We ran r2SCAN+rVV10 on Mg3GaBi2 (C2/m) and found that its Ga 4s orbital occupancy per atom is 1.7, its normalized first moment of the occupied Ga 4s projected density of states about E_F is -5.42 eV, its Ga 4p orbital occupancy per atom is 2.5, its Bi 6s orbital occupancy per atom is 1.9, its normalized first moment of the occupied Bi 6s projected density of states about E_F is -11.01 eV and its Bi 6p orbital occupancy per atom is 4.3. We ran r²SCAN on Cl2 Cu2 O4 Sr2 Yb1 (#139) and found that its magnetic moment per atom is 0.00 Bohr magnetons per atom. We ran r²SCAN on La1 Pd2 Y1 (#38) and found that its CIELAB lightness L* is 75, its colour parameter a* is 1, its CIELAB b* is 7 and its CIE 1976 a,b chroma is 7. We ran r2SCAN+rVV10 on BeS (P-3m1) and found that its energy separation between the two highest valence bands is 0.11 eV. When Hf5 Rh4 Ru1 (#123) is calculated with r²SCAN, the ⟨V_Bader⟩(Hf) is 13.2 Å^3, the ⟨V_Bader⟩(Ru) is 21.1 Å^3 and the ⟨V_Bader⟩(Rh) is 21.1 Å^3. When Cr1 F5 Mg1 (#14) is calculated with r2SCAN+U, the abs(C_Q) for Cr is 16.4 MHz and the highest Cr NQR frequency is 8.24 MHz. When Ce3 N8 Pm4 Y1 (#166) is calculated with r²SCAN, the electronic density of states at the Fermi level N(E_F) is 0.44 per eV per atom. We ran r²SCAN on Bi1 C4 Ti8 (#12) (remark: metallic, and in good metals electrons carry most of the heat) and found that its electronic thermal conductivity from the Wiedemann–Franz law at room temperature is 14 W/(m K), its Pugh's ductility index (B/G) is 1.93, its compressional wave velocity is 6.59 km s⁻¹, its transverse acoustic velocity is 3.65 km s⁻¹, its Debye-averaged speed of sound is 4.06 km s⁻¹, its Θ_D is 503 K and its κ_L,min is 1.3 W/(m K). We ran r²SCAN on K3 O4 Zn2 (#15) and found that its electronic density of states at the Fermi level N(E_F) is 0.55 per eV per atom. We ran r2SCAN+U on CrVO4 (P21) and found that its VB effective density of states at room temperature is 8.2e+19 cm⁻³, its spacing between the uppermost valence band and the next one of like spin is 0.37 eV and its energy separation between the spin-up and spin-down valence-band maxima is 0.97 eV. When Al2 Pd1 Ti1 (#123) is calculated with r²SCAN, the Pd–Al nearest-neighbor distance is 2.75 angstrom and the Ti–Al nearest-neighbor distance is 2.75 angstrom. When Ag5 Au1 Sn2 (#55) is calculated with r²SCAN, the intensity reflection coefficient at 450 nm is 65 %, the intensity reflection coefficient at 550 nm is 65 %, the intensity reflection coefficient at 633 nm is 75 % and the intensity reflection coefficient at 650 nm is 76 %. We ran r2SCAN+U shifted to the HSE06 gap on Ga2UCl6 (P21/c) and found that its energy at which direct absorption first reaches 1 per micrometre is 3.57 eV, its computed E_onset − E_g is 0.47 eV, its energy at which direct absorption first reaches 10 per micrometre is 5.10 eV, its absorption coefficient at 589 nm from direct transitions is 0.00 per μm and its ideal solar cell efficiency η (thickness L = 0.5 μm, direct absorption) is 1.2 %. When Li2 O15 U3 V2 (#141) is calculated with r²SCAN, the DOS effective mass m_d* of the conduction band is 35 m₀, the conduction-band effective DOS at room temperature is 5.1e+21 cm⁻³, the ΔE to next CB is 0.00 eV, the m_h* is 16 m₀, the valence-band density-of-states effective mass is 19 m₀ and the VB effective density of states at room temperature is 2.1e+21 cm⁻³. When Au4 Ga1 La5 (#123) is calculated with r²SCAN, the average La Bader charge is 1.44 e, the average Au Bader charge is -1.48 e and the average Ga Bader charge is -1.27 e. When TiVZn2 (P4/mmm) is calculated with r²SCAN, the magnetic moment per atom is 0.00 Bohr magnetons per atom. When (C₆H₁₀N₂)(ClO₄)₂ (#2) is calculated with r2SCAN+rVV10, the atomic volume is 9.5 A^3/atom. In experiments on it, the volume is 9.88 Å³/atom (273 K, diffraction). When In12 La4 Pd1 (#229) is calculated with r²SCAN, the ε″ (interband, 0.5 eV) is 89, the ε″ (interband, 0.75 eV) is 65, the ε″ (interband, 1 eV) is 53, the ε″ (interband, 1.25 eV) is 40, the ε″ (interband, 1.5 eV) is 41 and the ε″ (interband, 2 eV) is 23. When H1 I1 O8 S2 (#14) is calculated with r2SCAN+rVV10, the single-crystal elastic constant C46 is 1.2 GPa. We ran r²SCAN on SrCu9Ge4 (I4/mcm) and found that its CIELAB lightness L* is 84, its colour parameter a* is -3, its CIELAB b* is 8 and its CIE 1976 a,b chroma is 9. We ran r²SCAN on La2 Pd1 Rh2 Si3 (#38) and found that its shear modulus μ is 62.4 GPa, its E is 161 GPa, its Poisson ratio (ν) is 0.29, its crystallographic density D_x is 7.32 g/cm^3, its bulk modulus −V(∂P/∂V) is 129 GPa and its universal anisotropy is 0.14. We ran r²SCAN on SrLa4Ag5 (P4/mmm) and found that its shear modulus μ is 18.5 GPa, its E is 49.2 GPa, its Poisson ratio (ν) is 0.33, its crystallographic density D_x is 6.97 g/cm^3, its bulk modulus −V(∂P/∂V) is 48.6 GPa and its universal anisotropy is 0.15. When PbPuCl6 (R-3) is calculated with r2SCAN+U, the atomic volume is 30.8 A^3/atom. We ran r²SCAN on C3 Er2 Mo2 (#12) and found that its average Er Bader charge is 1.65 e, its average Mo Bader charge is 0.90 e and its average C Bader charge is -1.71 e. When Ga4 Mg1 S7 (#31) is calculated with HSE06, the computed smallest valence-to-conduction band separation at the same k-point is 3.51 eV and the computed E_g (with SOC) is 3.44 eV. When Ge1 S5 Ta1 Tl1 (#2) is calculated with r²SCAN, the average Tl Bader charge is 0.72 e, the average Ge Bader charge is 1.42 e, the average Ta Bader charge is 2.21 e and the average S Bader charge is -0.87 e. When Ho1 K2 S4 Sc1 (#10) is calculated with r²SCAN, the ΔH_f is -2.10 eV atom⁻¹. We ran r2SCAN+rVV10 on Cs2 Cu1 Rb3 Sb2 (#166) and found that its CBM effective mass is 0.24 m₀. When Co3 La1 (#59) is calculated with r²SCAN, the main component V_zz of the EFG tensor at La is -13.1 ×10²¹ V/m², the asymmetry parameter of the electric field gradient at La is 0.32, the abs(C_Q) for La is 65.1 MHz and the highest La NQR frequency is 13.8 MHz. When Ca2 Ge1 Se3 (#71) is calculated with r2SCAN+rVV10, the CBM effective mass is 0.17 m₀. When Ni2 Rh1 Sc4 (#166) is calculated with r²SCAN, the ΔH_f is -0.55 eV atom⁻¹. We ran r²SCAN on B1 Ir1 Sr1 (#64) and found that its mean imaginary part of the interband dielectric function from 800 to 2500 nm is 23.